Na3Y(BO3)2 (P21/c): theory against experiment

Volume: calculated: r2SCAN 12.09 Å³/atom | lab: 12.17 Å³/atom (diffraction)